DFT results

Within MACE-MPA-0 (machine-learned potential), InBNSb (P3m1) is found to have a Voigt–Reuss–Hill shear modulus of 15.80 GPa, a Young's modulus (Voigt–Reuss–Hill average) of 42.75 GPa, an elastic stiffness c11 of 76.08 GPa, an elastic stiffness c12 of 35.51 GPa, an elastic stiffness c13 of 31.54 GPa and an elastic stiffness c33 of 88.08 GPa. Ga3PAsSb (Imm2) was studied in PBE+D3, where its hole effective mass (harmonic mean over directions) equals 0.093 m₀. Measurements on Cd0.5Zn0.5S0.5Se0.5 (wurtzite, P63mc) find a band gap of 2.43 eV (film, 300 K, optical transmission). Within PBEsol+U, CdZnSSe (P3m1) is found to have a calculated E_g^dir of 0.582 eV. MgCu3O4 (P3m1) was studied in r²SCAN, where its electronic DOS in a window of about ±0.2 eV centered on the Fermi energy equals 0.923 states/eV per atom. Within TPSS, LaSb3O8 (Cm) (on the lattice of LaBi3O8) is found to have a hole effective mass (harmonic mean over directions) of 1.390 m₀. ordered HgS0.8Te0.2 (I-4m2) was studied in MACE-MPA-0 (machine-learned potential), where its volume per atom equals 29 Å³ per atom. Within GGA-PBEsol, Li2NiO2 (Immm) is found to have a calculated E_g^dir of 1.022 eV. Experiment gives TlBiS2 (R-3m) at ambient pressure a volume of 26.59 Å³/atom (295 K, diffraction). Within r²SCAN, TlBiS2 (R-3m) (at 1.5 GPa) is found to have a volume per atom of 26 Å³ per atom. In the lab, unstrained AuBr (P42/ncm) shows a volume of 28.02 Å³/atom (diffraction). Within LDA, P-gold(I) bromide (-2% uniaxial strain along [100]) is found to have a volume per atom of 25 Å³ per atom. O3-sodium cobalt oxide was studied in HSE, where its calculated E_g^dir equals 4.250 eV. Within GGA-PBE, LaYAl2O6 (R32) (+1.2% biaxial strain in the (0001) plane) is found to have an E_strain of 3.955 meV per atom and a mean biaxial stress (tension positive) of 5.108 GPa. Pt2Ni3 (I4/mmm) was studied in GGA-PBE, where its total magnetic moment per atom equals 0.5 μB per atom.